LaCmBr6 (R3); r2SCAN+rVV10; calculated E_g^dir 3.86 eV
cesium magnesium hafnium telluride (Cs2MgHfTe4) (C222); HSE06; calculated E_g^dir 2.43 eV
thallium chloride (TlCl3) (P6_3/m); HSE06; calculated E_g^dir 2.90 eV
Cu2WO4 (Fmm2); HSE06; calculated E_g^dir 1.73 eV; density 6.68 g/cm^3; vs expt.: Cu2WO4 (P1): band gap 1.97 eV (powder, diffuse reflectance)